DFT results

Compound, Space group, Case, Functional, V/N [Å^3/atom], experimental value
Al2In2PAs2Sb, Pmm2, -, PET-OMAD-S (machine-learned potential), 26.1, -
In4TeSe2S, P3m1, -, PBE+D3(BJ), 29.9, -
RuNi2Si6, P-3m1, under biaxial strain of +0.8% in the (0001) plane, PET-OMat-S (machine-learned potential), 14.1, -
CuGaOTe, P3m1, at 4.5 GPa, PBE, 18.3, -
NaS, Pm-3m, -, PBEsol, 18.7, NaS (R-3m): volume = 26.23 Å³/atom (diffraction)
ferroelectric RbH2PO4, -, -, PBE, 14.1, volume = 13.04 Å³/atom (diffraction)
MnFe3, Pmm2, +0.8% biaxial strain in the (010) plane, MEAM (force field), 12.0, -
GaAlN2, P3m1, under biaxial strain of +0.8% in the (0001) plane, PBEsol, 11.0, -
PdIr3GeSi, Pmma, -, r2SCAN, 14.3, -
Hf2Ti3B2C3, Cm, +0.5% biaxial strain in the (010) plane, PET-OMat-S (machine-learned potential), 11.8, -
CuSn2ZnO4, P4mm, under 2 GPa, LDA, 12.9, -
CdZn5S5Se, P3m1, under biaxial strain of -0.8% in the (10-10) plane, Stillinger-Weber (force field), 20.9, -
TiIrO4, P21/c, -, PBEsol, 10.5, -
PbZn4Se5, I4/mmm, under 3 GPa, vdW-DF2, 23.1, -
Mn2PtNi, Cmmm, -, PBEsol, 13.3, -
HfNb2N3, P4/mmm, under 3 GPa, r2SCAN, 10.9, -
phenacite-type Ge3N4, -, -, PBE, 12.7, -
GaSb, Cmcm, under 2 GPa, r2SCAN, 23.0, -
BaFe2Ge2O8, P-3c1, -, PBE+U, 17.2, -
ZrTiO4, C2/m, under biaxial strain of -0.5% in the (001) plane, PBE, 13.0, -
Sr2AsH, P4/mmm, -, PBEsol, 25.5, -
KLaHf2O6, I-42m, -, MACE-MPA-0 (machine-learned potential), 13.8, -
PbSn, R-3m, under biaxial strain of +1.5% in the (10-10) plane, LDA, 27.3, -
Zr2TiPdSi4, Pm, -, PBEsol, 16.1, -